Ag3NbS4 (P-43m) was studied in PBE0, where its theoretical VBM–CBM gap equals 3.32 eV. intermetallic Ru₂PtNi (P3m1, No. 156) was studied in WC, where its enthalpy of formation equals 0.04 eV/atom. Within r²SCAN, the nickel manganese vanadium oxide Ni₂Mn₅VO₁₂ (C2/m, No. 12) is found to have a magnetic moment of 1.20 μ_B/atom. Within PBE0, BaSrZrSnO₆ (F4̄3m, No. 216) is found to have a theoretical VBM–CBM gap of 6.44 eV. Within SevenNet-l3i5 (machine-learned potential), the lanthanum palladium germanide LaPd₂Ge₂ (I4/mmm, No. 139) (-1.5% uniaxial strain along [001]) is found to have a mean atomic volume of 19.8 Å³ per atom. 4H-Ge (P6₃/mmc, No. 194) (+2.25% biaxial strain in the (0001) plane) was studied in PBE, where its theoretical VBM–CBM gap equals 0.00 eV. Within PBEsol, Ba₂NF (P3̄m1, No. 164) is found to have a theoretical VBM–CBM gap of 1.46 eV. Within r²SCAN+D3(BJ), W₃NbS₄Te₄ (Pm, No. 6) (-1.2% biaxial strain in the (010) plane) is found to have a near-Fermi-level density of states (DOS, window half-width ≈ 0.4 eV) of 0.312 states/eV per atom, a strain energy of 2.098 meV/atom and an avg. in-plane stress (+ = tension) of -1.296 GPa. K₂Na₂OI₂ (I4/mmm, No. 139) was studied in BLYP (remark: doubtful: it includes the strain energy of another functional's geometry), where its enthalpy of formation equals -1.37 eV/atom. Within PBEsol, the gallium aluminum phosphide Ga₂AlP₃ (I4̄m2, No. 119) is found to have a G_VRH of 50.57 GPa, a Young's modulus (Voigt–Reuss–Hill average) of 126.7 GPa, a c11 of 162.5 GPa, a c12 of 32.18 GPa and a c13 of 62.18 GPa. the indium gallium aluminum nitride In₄Ga₃AlN₈ (P4̄, No. 81) was studied in HSE06@PBE, where its theoretical minimum direct energy gap equals 1.621 eV. the titanium vanadium oxide TiV₃O₈ (P2/m, No. 10) (at 15 GPa) was studied in PBEsol, where its near-Fermi-level density of states (DOS, window half-width ≈ 0.4 eV) equals 0.461 states/eV per atom, its spin polarisation near the Fermi level equals 68.80 % and its maximum spin magnetic moment on a single atom equals 1.074 μB. the yttrium iron aluminum antimonide Y₂Fe₂AlSb (Amm2, No. 38) was studied in PBE, where its near-Fermi-level density of states (DOS, window half-width ≈ 0.2 eV) equals 0.968 states/eV per atom, its spin polarisation near the Fermi level equals -8.80 % and its maximum spin magnetic moment on a single atom equals 1.761 μB. Within PBEsol, the barium strontium titanium selenide BaSrTi₂Se₆ (P4/mmm, No. 123) is found to have a near-Fermi-level density of states (DOS, window half-width ≈ 0.2 eV) of 0.365 states/eV per atom. the aluminum gallium arsenide AlGa₃As₄ (Cc, No. 9) was studied in PBE+D3(BJ) (remark: doubtful: it includes the strain energy of another functional's geometry), where its energy measured from that of the Cm ordering with an unlike-pair fraction of 42% equals 0.083 meV/atom. Ge₂SbGaTe₅ (P3m1, No. 156) (-0.8% biaxial strain in the (0001) plane) was studied in rev-vdW-DF2, where its lattice parameter a equals 4.161 angstrom, its c lattice constant equals 16.92 angstrom, its ρ_calc equals 6.380 g/cc, its average nearest-neighbor distance ⟨d_NN⟩ equals 2.920 angstrom, its smallest first-neighbour distance of tellurium equals 2.772 angstrom and its maximum first-shell Te–neighbour separation r_max equals 3.178 angstrom. the copper indium selenide CuInSe₂ (P3m1, No. 156) was studied in PBE, where its enthalpy of formation equals -0.39 eV/atom. Measurements on CuInSe2 (I-42d) find a formation enthalpy of -200 kJ/mol, or -0.52 eV/atom. Within rigid-ion Morse (force field), the strontium calcium titanium oxide SrCaTi₂O₆ (I4̄2m, No. 121) (remark: without LO-TO splitting) is found to have a top zone-centre optical mode of 881 cm^-1. hcp Cu was studied in GFN1-xTB (tight binding), where its mean atomic volume equals 14.0 Å³ per atom. When Cu (Fm-3m) is measured, the volume is 11.83 Å³/atom (diffraction). the tantalum niobium phosphide TaNbP₂ (Imm2, No. 44) (+1% biaxial strain in the (001) plane) was studied in PET-OMAD-S (machine-learned potential) (remark: without LO-TO splitting), where its top zone-centre optical mode equals 375 cm^-1. Os₂B₃C (Pmn2₁, No. 31) (at 8 GPa) was studied in MACE-MPA-0 (machine-learned potential), where its mean atomic volume equals 8.7 Å³ per atom. the scandium gallium oxide ScGaO₃ (R3c, No. 161) (-2% biaxial strain in the (0001) plane) was studied in PBEsol, where its strain energy equals 10.54 meV/atom and its avg. in-plane stress (+ = tension) equals -8.050 GPa. Within PBE, Ge₄SSe₇ (C2, No. 5) is found to have an electron effective mass of 1.58 m₀. Within rev-vdW-DF2, the tungsten molybdenum sulfide WMoS₄ (P6̄m2, No. 187) is found to have a c33 of 52.82 GPa, a c44 of 17.09 GPa and a Poisson's ratio (Voigt–Reuss–Hill average) of 0.212.